diamond cubic silicon (#227) / GFN1-xTB (tight binding) / theoretical Vickers hardness (Hv, empirical model) 7.108 GPa / longitudinal acoustic velocity (polycrystalline average) 8.318 km s⁻¹ / polycrystalline shear wave velocity 4.711 km s⁻¹ / Debye temperature from elastic wave velocities 556.7 K [experiment: Knoop hardness 1150 kgf/mm² (cubic, 298 K), longitudinal speed of sound 8433 m/s (diamond structure), transverse speed of sound 5.84 km/s (approximate), Debye temperature 640 K]
zincblende indium(III) phosphide / GFN1-xTB (tight binding) / theoretical Vickers hardness (Hv, empirical model) 3.931 GPa / longitudinal acoustic velocity (polycrystalline average) 4.756 km s⁻¹ / polycrystalline shear wave velocity 2.394 km s⁻¹ / Debye temperature from elastic wave velocities 267.6 K [experiment: Knoop hardness 535 kgf/mm², or 5.25 GPa (sphalerite, H15 load), longitudinal speed of sound 5.13 km/s, transverse speed of sound 3.08 km/s, Debye temperature 422 K (300 K, calorimetric)]
Sn4GeC3 (P-43m) / PET-OMAD-S (machine-learned potential) / theoretical Vickers hardness (Hv, empirical model) 7.845 GPa / longitudinal acoustic velocity (polycrystalline average) 5.103 km s⁻¹ / polycrystalline shear wave velocity 2.833 km s⁻¹ / Debye temperature from elastic wave velocities 353.9 K
SC16 aluminum arsenide / PET-OMat-S+D3(BJ) (machine-learned potential) / theoretical Vickers hardness (Hv, empirical model) 5.793 GPa / longitudinal acoustic velocity (polycrystalline average) 5.482 km s⁻¹ / polycrystalline shear wave velocity 3.072 km s⁻¹ / Debye temperature from elastic wave velocities 370.1 K [experiment: AlAs (F-43m): longitudinal speed of sound 5.7 km/s (approximate, derived from GaAs/AlAs superlattice line frequencies with elastic model, along growth axis, Raman folded acoustic phonons); AlAs (cubic, F-43m): Debye temperature 417 K (300 K); AlAs (sphalerite, F-43m): microindentation hardness 500 kgf/mm², or 4.9 GPa (50 g load)]
ordered InSb0.75P0.25 (#215) / LDA / theoretical Vickers hardness (Hv, empirical model) 3.550 GPa / longitudinal acoustic velocity (polycrystalline average) 3.804 km s⁻¹ / polycrystalline shear wave velocity 2.031 km s⁻¹ / Debye temperature from elastic wave velocities 214.7 K
ordered Al0.25In0.75P (#215) / PET-OMat-S (machine-learned potential) / theoretical Vickers hardness (Hv, empirical model) 5.113 GPa / longitudinal acoustic velocity (polycrystalline average) 5.156 km s⁻¹ / polycrystalline shear wave velocity 2.861 km s⁻¹ / Debye temperature from elastic wave velocities 325.1 K
cubic aluminum antimonide / PET-MAD-S 1.6 (machine-learned potential) / theoretical Vickers hardness (Hv, empirical model) 3.988 GPa / longitudinal acoustic velocity (polycrystalline average) 4.543 km s⁻¹ / polycrystalline shear wave velocity 2.514 km s⁻¹ / Debye temperature from elastic wave velocities 269.7 K [experiment: Knoop hardness 413 kgf/mm² (zincblende, 300 K), longitudinal speed of sound 4.85 km/s (298 K), transverse speed of sound 2.84 km/s, Debye temperature 292 K]
gallium antimonide-I / optB88-vdW / theoretical Vickers hardness (Hv, empirical model) 4.197 GPa / longitudinal acoustic velocity (polycrystalline average) 3.917 km s⁻¹ / polycrystalline shear wave velocity 2.309 km s⁻¹ / Debye temperature from elastic wave velocities 243.8 K [experiment: Knoop hardness 4.48 GPa (sphalerite, varies by 0.27 GPa with indenter orientation), longitudinal speed of sound 4.3 km/s, transverse speed of sound 2.52 km/s, Debye temperature 269 K (from the low-temperature elastic constants, on a single crystal)]
ordered GaSb0.75P0.25 (#215) / SevenNet-0 (machine-learned potential) / theoretical Vickers hardness (Hv, empirical model) 2.415 GPa / longitudinal acoustic velocity (polycrystalline average) 3.604 km s⁻¹ / polycrystalline shear wave velocity 1.769 km s⁻¹ / Debye temperature from elastic wave velocities 196.1 K
ordered In0.75Ga0.25P (#215) / SevenNet-0 (machine-learned potential) / theoretical Vickers hardness (Hv, empirical model) 4.156 GPa / longitudinal acoustic velocity (polycrystalline average) 4.625 km s⁻¹ / polycrystalline shear wave velocity 2.480 km s⁻¹ / Debye temperature from elastic wave velocities 282.1 K
cubic aluminum nitride (#216) / PET-OMat-S (machine-learned potential) / theoretical Vickers hardness (Hv, empirical model) 18.93 GPa / longitudinal acoustic velocity (polycrystalline average) 10.58 km s⁻¹ / polycrystalline shear wave velocity 6.268 km s⁻¹ / Debye temperature from elastic wave velocities 939.1 K [experiment: AlN (P63mc): Knoop hardness 11.77 GPa (ceramic, 100 g load), longitudinal speed of sound 10.4 km/s; AlN (wurtzite, P63mc): transverse speed of sound 6333 m/s, Debye temperature 1150 K]
Sn5Ge3 (P-43m) / SevenNet-0 (machine-learned potential) / theoretical Vickers hardness (Hv, empirical model) 1.747 GPa / longitudinal acoustic velocity (polycrystalline average) 3.256 km s⁻¹ / polycrystalline shear wave velocity 1.477 km s⁻¹ / Debye temperature from elastic wave velocities 156.6 K
α-Sn (Fd-3m) / GFN1-xTB (tight binding) / theoretical Vickers hardness (Hv, empirical model) 2.632 GPa / longitudinal acoustic velocity (polycrystalline average) 3.784 km s⁻¹ / polycrystalline shear wave velocity 1.745 km s⁻¹ / Debye temperature from elastic wave velocities 179.9 K [experiment: Debye temperature 210 K (gray, calorimetric, low-temperature limit); Sn (I41/amd): Knoop hardness 6.8 kgf/mm² (10 g load, mechanically polished), longitudinal speed of sound 3.32 km/s (293 K, isotropic solid), transverse speed of sound 1.67 km/s (293 K, isotropic solid)]
ordered Ga0.25In0.75N (#215) / SevenNet-l3i5 (machine-learned potential) / theoretical Vickers hardness (Hv, empirical model) 8.502 GPa / longitudinal acoustic velocity (polycrystalline average) 5.704 km s⁻¹ / polycrystalline shear wave velocity 2.935 km s⁻¹ / Debye temperature from elastic wave velocities 397.4 K
cubic indium(III) nitride / optB88-vdW / theoretical Vickers hardness (Hv, empirical model) 7.322 GPa / longitudinal acoustic velocity (polycrystalline average) 5.213 km s⁻¹ / polycrystalline shear wave velocity 2.734 km s⁻¹ / Debye temperature from elastic wave velocities 357.7 K [experiment: InN (P63mc): nanoindentation hardness 8.8 GPa (295 K, nanoindentation on the basal faces), Debye temperature 660 K (298 K)]
zinc-blende AlP (F-43m) / GFN1-xTB (tight binding) / theoretical Vickers hardness (Hv, empirical model) 5.719 GPa / longitudinal acoustic velocity (polycrystalline average) 7.317 km s⁻¹ / polycrystalline shear wave velocity 4.114 km s⁻¹ / Debye temperature from elastic wave velocities 490.1 K [experiment: Knoop hardness 500 kgf/mm² (zincblende, 300 K), Debye temperature 687 K (300 K)]
Ge5C3 (#215) / PET-OMat-S (machine-learned potential) / theoretical Vickers hardness (Hv, empirical model) 13.51 GPa / longitudinal acoustic velocity (polycrystalline average) 6.588 km s⁻¹ / polycrystalline shear wave velocity 3.986 km s⁻¹ / Debye temperature from elastic wave velocities 535.3 K
Al4PN3 (#215) / GGA-PBE (remark: doubtful) / theoretical Vickers hardness (Hv, empirical model) 11.28 GPa / longitudinal acoustic velocity (polycrystalline average) 9.220 km s⁻¹ / polycrystalline shear wave velocity 5.053 km s⁻¹ / Debye temperature from elastic wave velocities 716.3 K
In4As3P (P-43m) / GFN1-xTB (tight binding) / theoretical Vickers hardness (Hv, empirical model) 1.900 GPa / longitudinal acoustic velocity (polycrystalline average) 3.694 km s⁻¹ / polycrystalline shear wave velocity 1.532 km s⁻¹ / Debye temperature from elastic wave velocities 170.6 K
diamond-cubic germanium / Tersoff (force field) / theoretical Vickers hardness (Hv, empirical model) 8.765 GPa / longitudinal acoustic velocity (polycrystalline average) 5.361 km s⁻¹ / polycrystalline shear wave velocity 3.300 km s⁻¹ / Debye temperature from elastic wave velocities 383.3 K [experiment: microindentation hardness 800 kgf/mm² (single crystal), longitudinal speed of sound 5400 m/s (low frequency), transverse speed of sound 3.1 km/s (293 K), Debye temperature 370 K (diamond)]
Al2In2P3Sb (#38), Ima2 ordering / rev-vdW-DF2 / theoretical Vickers hardness (Hv, empirical model) 4.920 GPa / longitudinal acoustic velocity (polycrystalline average) 5.096 km s⁻¹ / polycrystalline shear wave velocity 2.845 km s⁻¹ / Debye temperature from elastic wave velocities 319.6 K
cubic boron phosphide / PET-OMAD-S (machine-learned potential) / theoretical Vickers hardness (Hv, empirical model) 20.18 GPa / longitudinal acoustic velocity (polycrystalline average) 10.60 km s⁻¹ / polycrystalline shear wave velocity 6.666 km s⁻¹ / Debye temperature from elastic wave velocities 966.9 K [experiment: microindentation hardness 37 GPa (sphalerite (L.T.)), Debye temperature 985 K]
zincblende indium(III) arsenide / GGA-PBE / theoretical Vickers hardness (Hv, empirical model) 3.812 GPa / longitudinal acoustic velocity (polycrystalline average) 3.929 km s⁻¹ / polycrystalline shear wave velocity 2.179 km s⁻¹ / Debye temperature from elastic wave velocities 233.5 K [experiment: Vickers hardness 3.3 GPa (sphalerite), longitudinal speed of sound 4.28 km/s, transverse speed of sound 2.35 km/s, Debye temperature 251 K (cubic)]
ordered Si0.625Ge0.375 (#215) / SevenNet-0 (machine-learned potential) / theoretical Vickers hardness (Hv, empirical model) 5.426 GPa / longitudinal acoustic velocity (polycrystalline average) 6.044 km s⁻¹ / polycrystalline shear wave velocity 3.224 km s⁻¹ / Debye temperature from elastic wave velocities 385.5 K